Pb3SSeTe [#156], Bi-for-Se substitution (site 2 of 2), 1 of 6 replaced / r2SCAN meta-GGA (remark: doubtful) / substitutional energy: 2.25 eV
Sr2Pt3PdAl4 [#115], neutral Al vacancy (site 1 of 3), 30-atom supercell, elemental reference states / MACE-MPA-0 (machine-learned potential) / ΔEf: 1.92 eV
2H-SnS2, Li-for-Sn substitution, with 11.1% lithium / rVV10 / net spin magnetic moment per cell: 0.925 Bohr magnetons / maximum spin magnetic moment on a single atom: 0.113 Bohr magnetons
Cs4ZnAs2 [R-3m] / GGA-PBEsol / me*: 0.27 m_e
Y4AsSe3 [#65], S-for-Se substitution (site 1 of 2), 1 of 12 replaced / r2SCAN meta-GGA / cell length a: 8.153 Å / lattice parameter b: 11.53 Å / lattice constant c: 4.078 Å / ⟨dNN⟩ (dopant site, 6-fold coordination): 2.886 Å / per-atom volume change ΔV/V0: -0.814 %
TiS2I2, two-dimensional structure / HSE06 hybrid DFT / IP: 6.44 eV
PuNTe [P4/nmm], neutral N vacancy, 24-atom cell / HSE06+D3(BJ) / net spin magnetic moment per cell: 30.34 Bohr magnetons / maximum spin magnetic moment on a single atom: 3.737 Bohr magnetons
In5Sb3S3 [#25] / GGA-PBEsol / optical reflectivity at a wavelength of 589 nm: 36.66 % / real refractive index (589 nm): 3.747 / optical extinction coefficient at a wavelength of 589 nm: 1.063 / real refractive index (193 nm): 1.051 / optical extinction coefficient at a wavelength of 193 nm: 1.808
AlB2N3, O substituting for N in a sheet, 16.7% O / r²SCAN+D3(BJ)-ATM / net spin magnetic moment per cell: 1 Bohr magnetons / maximum spin magnetic moment on a single atom: 0.119 Bohr magnetons
Fe3Co4 [#139] / EAM (force field) / incompressibility: 191 GPa
Cu3Au-type HfIr3 / r2SCAN meta-GGA / incompressibility: 304 GPa [observed: bulk modulus = 279 GPa (powder, high-pressure X-ray diffraction)]
AgGa2Se4 [#111], neutral O interstitial defect, periodic cell with 28 atoms / GGA-PBEsol / density of electronic states g(E) within roughly 0.4 eV on either side of the Fermi level: 0.293 states/eV per atom
Mn2SnF6 [#162] / HSE03 / theoretical energy band gap: 3.82 eV
In7GaAs5Sb3 [#6], Ge-for-As substitution (site 4 of 5), 1 of 10 replaced / GGA-PBEsol / theoretical energy gap between occupied and unoccupied states: 0.000 eV
BaVN3 [#63], (100) facet, 4.2 Å thick layer / GGA-PBEsol / average nearest-neighbour interatomic distance: 1.735 Å / slab thickness d between the centres of the outermost atoms: 3.592 Å / closest atom–atom distance: 1.254 Å
ZrTiCo2Ge2 [#31] / PET-OMat-S (machine-learned potential) / ΔEf: -0.66 eV atom⁻¹
LaPdIn [#189], (10-10) facet, 19.7 Å thick layer / HSE06 hybrid DFT / density of electronic states g(E) within roughly 0.2 eV on either side of the Fermi level: 0.637 states/eV per atom
SnGeSe2 [#156], neutral Ge-on-Sn antisite defect (site 2 of 3), 36-atom supercell, elemental reference states / GGA-PBEsol / ΔEf: 0.45 eV
InAl6Sb7 [R3m], Hg substituting for In, 1 in 4 / HSE06 hybrid DFT / theoretical energy gap between occupied and unoccupied states: 0.000 eV
Ga2S2Se [#109], neutral Ga vacancy, periodic cell with 40 atoms / DFT-LDA / net spin magnetic moment per cell: 1 Bohr magnetons / maximum spin magnetic moment on a single atom: 0.248 Bohr magnetons
NiAu2CuSn2 [Immm], (010) surface, 8.3 Å film / r2SCAN meta-GGA / work function φ: 4.58 eV
CaMg4Rh [#51] / r²SCAN-L / density of electronic states g(E) within roughly 0.4 eV on either side of the Fermi level: 0.540 states/eV per atom
braggite PdPt3S4, neutral S vacancy, 32-atom supercell, elemental reference states / WC (remark: doubtful: it includes the strain energy of another functional's geometry) / ΔEf: 3.74 eV
SrAs2S4 [#1] / HSE06 hybrid DFT / theoretical energy band gap: 2.26 eV